Calculated properties

HISS predicts that Pt₂CoAl₃ intermetallic [P4/mmm, No. 123] has a lowest optical phonon at the zone centre (negative if imaginary) of 53.65 cm⁻¹.

r2SCAN0 gives WZ indium monophosphide (biaxial ε∥ = -1.5%, (101̄0) plane) a theoretical smallest direct gap of 2.421 eV. As measured, InP (P63mc) has a band gap of 1.42 eV (nanostructure, 300 K, photoluminescence).

SOGGA predicts that InCu intermetallic [P6₃/mmc, No. 194] (external pressure of 5 GPa) has a volume of 17.2 Å³ per atom.

HISS+SOC gives NaCuInGaTe4 [I-4] a theoretical band gap of 1.50 eV.

mTASK predicts that BrMgO₆Tl [P312, No. 149] (lattice parameters set to MgTlO₆I values) has a theoretical smallest direct gap of 0.559 eV.

r2SCAN predicts that potassium tantalum niobium oxide (K₄Ta₃NbO₁₂) [Im3̄m, No. 229] has a theoretical band gap of 2.42 eV.

r2SCAN+D3(BJ) gives scandium oxide (Sc₂O) [P6₃mc, No. 186] a formation energy of -2.13 eV per atom.

HISS predicts that L12 AlPt₃ has a density of states within about 0.2 eV of the Fermi level of 0.524 states/eV per atom and a mean Fermi velocity of 4.677 10⁵ m/s.

r2SCAN gives GdSF [P4/nmm] a formation energy of -3.32 eV per atom.

r2SCAN gives Pd₅Sn₇ intermetallic [I4mm, No. 107] (-1.5% uniaxial deformation along [100]) a lowest optical phonon at the zone centre (negative if imaginary) of 54.22 cm⁻¹.

HSE06 predicts that Al₂NP [Pmc2₁, No. 26] has a theoretical smallest direct gap of 1.615 eV.

r2SCAN gives CaAu₄Ag₂ intermetallic [I4/mmm, No. 139] a phonon-limited resistivity at 300 K of 10.6 μΩ cm.

r2SCAN gives rhodium antimonide (RhSb) [P6₃/mmc, No. 194] a density of states within about 0.2 eV of the Fermi level of 0.450 states/eV per atom and a mean Fermi velocity of 7.681 10⁵ m/s.

PBE0 gives CaZn7O8 [P3m1] (+0.75% biaxial strain in the (10-10) plane) a theoretical smallest direct gap of 3.467 eV.

GFN1-xTB (tight binding) predicts that C₄Ge₂Si₅Sn [P3m1, No. 156] has a lowest optical phonon at the zone centre (negative if imaginary) of 38.74 cm⁻¹.

SCAN predicts that B₂NP [P3m1, No. 156] has a hole mass (harmonic mean over directions) of 0.326 m_e.

r2SCAN gives Zr3HfCN3 [P4mm] a density of states within about 0.2 eV of the Fermi level of 0.303 states/eV per atom.

MACE-MPA-0 (machine-learned potential) gives barium silver antimonide (BaAg₄Sb₂) [R3̄m, No. 166] a shear modulus (Hill average) of 9.58 GPa, a Young's modulus (Hill average) of 26.87 GPa, an elastic constant C11 of 83.18 GPa, an elastic constant C12 of 41.61 GPa, an elastic constant C13 of 24.64 GPa and an elastic constant C33 of 69.64 GPa.

HSE06 gives RbO2Cl [Cmcm] (+1.8% shear strain between [001] and [100]) a theoretical band gap of 4.28 eV.

rVV10 gives Li2H6SO3 [Amm2] a formation energy of -1.14 eV per atom.

r2SCAN gives YFeSi [P4/nmm] a volume of 17.6 Å³ per atom.

HSE06 predicts that cadmium mercury zinc sulfide (Cd₃Hg₂Zn₃S₈) [P3m1, No. 156] (external pressure of 1.5 GPa) (remark: without LO-TO splitting) has a highest zone-center phonon of 342 cm⁻¹.

HSE06 gives Pt2Mg3In [Pn-3m] (remark: doubtful) a density of states within about 0.4 eV of the Fermi level of 0.355 states/eV per atom and an energy of mixing from PtIn2 and PtMg2 in the Fm-3m structure of -19.51 meV/atom.

r2SCAN predicts that sphalerite-type cadmium(II) selenide (+1.5% uniaxial deformation along [111]) has a volume of 29.1 Å³ per atom. In the lab, unstrained CdSe (P63mc) shows a volume of 28.05 Å³/atom (diffraction).

MACE-MPA-0 (machine-learned potential) gives magnesium tantalum oxide (Mg₅TaO₆) [C2/m, No. 12] a bulk modulus of 198 GPa.

r2SCAN gives C₄Si₃Ti [R3m, No. 160] (external pressure of 4 GPa) a change in volume of -1.839 %.

AM05 predicts that TaW₂ intermetallic [Fd3̄m, No. 227] has a density of states within about 0.2 eV of the Fermi level of 0.910 states/eV per atom.

PBEsol gives AlInN₅Sc₂Y [Cm, No. 8] a mean electronic relative permittivity of 9.061 and a long-wavelength refractive index (mean over directions) of 3.010.

r2SCAN+SOC gives tantalum tungsten titanium carbide (TaWTi₂C₄) [R3m, No. 160] a density of states within about 0.2 eV of the Fermi level of 0.329 states/eV per atom.

PBEsol predicts that InGa2BN4 [R3m] (remark: doubtful: two programs disagree under PBEsol) has a formation energy of -0.24 eV per atom.

PET-OMAD-S (machine-learned potential) gives AlAsIn₄P₄ [Imm2, No. 44] (biaxial ε∥ = +3%, (010) plane) (remark: without LO-TO splitting) a highest zone-center phonon of 373 cm⁻¹.

r2SCAN predicts that Cd₄S₃Te [R3m, No. 160] has a formation energy of -0.72 eV per atom.